Calculated properties

GaAlBN3 in P3m1 by LDA → calculated bandgap energy 2.78 eV
ordered GaTe0.25Se0.5S0.25 in R3m, under biaxial strain of +1.2% in the (0001) plane by PBE+D3(BJ) → strain along the (0001) plane normal -0.841 %
LiCaInF6 in P-31c, on the lattice of LiCaGaF6 by PBE → lowest optical phonon frequency at Γ (imaginary shown as negative) 84.48 cm⁻¹, mean electronic dielectric constant ε_∞ 2.247, direction-averaged n(0) 1.499, double refraction (n_e − n_o) -0.013
VSeTe, sheet by r2SCAN+rVV10 → E_vac − E_CBM 5.04 eV
Ti4NiP in P4/mcc, (100) plane strained biaxially by +1.5%, remaining dimensions unchanged by PBEsol → calculated bandgap energy 0.00 eV
cubic perovskite SrTiO3 by PET-OMAD-S (machine-learned potential) (remark: without LO-TO splitting) → highest optical phonon frequency at Γ 519 cm⁻¹ [expt.: highest zone-centre phonon = 546.1 cm⁻¹ (cubic perovskite, single crystal, 300 K, FTIR reflectivity)]
BaSi2 in Pnma by LDA (remark: doubtful: it includes the strain energy of another functional's geometry) → formation energy -0.39 eV per atom [expt.: formation enthalpy = -36.6 kcal/mol (298 K)]
Pb2SSe in R-3m, +3% biaxial strain in the (0001) plane by PBE (remark: without LO-TO splitting) → highest optical phonon frequency at Γ 174 cm⁻¹